r²SCAN predicts that Sr2OsH6 [Fm-3m] has a volume of 12.3 Å³/atom.
r2SCAN+U predicts that Na4WO5 [P-1] has a density of 4.97 g/cm³ and an energy above competing phases of -136 meV/atom.
r2SCAN+rVV10 gives K2IrC2 [P-3m1] a width of the hyperbolic range of photon energy of 2.86 eV and a lightness L* of 71.
HSE06 gives HgSb2O6 [P-31m] a calculated least direct gap of 2.99 eV and a density of 7.50 g/cm³.
r²SCAN predicts that Mo11Rh [Immm] (remark: the magnetic order is undecided) has a largest atomic moment of 0.12 μB, a magnetisation of 0.02 T, a size of the spin polarisation at Fermi level of 3 % and a lead of parallel spins over the best other order of 1 meV per magnetic atom.
HSE06 gives LiBa2NF2 [Immm] a calculated band gap of 1.58 eV.
HSE06 gives chalcopyrite lithium gallium selenide a calculated band gap of 3.24 eV. In experiments on it, the band gap is 3.4 eV (powder, optical band gap).
r²SCAN predicts that Ag4Hf3S8 [P4332] has an energy of formation of -1.11 eV/atom.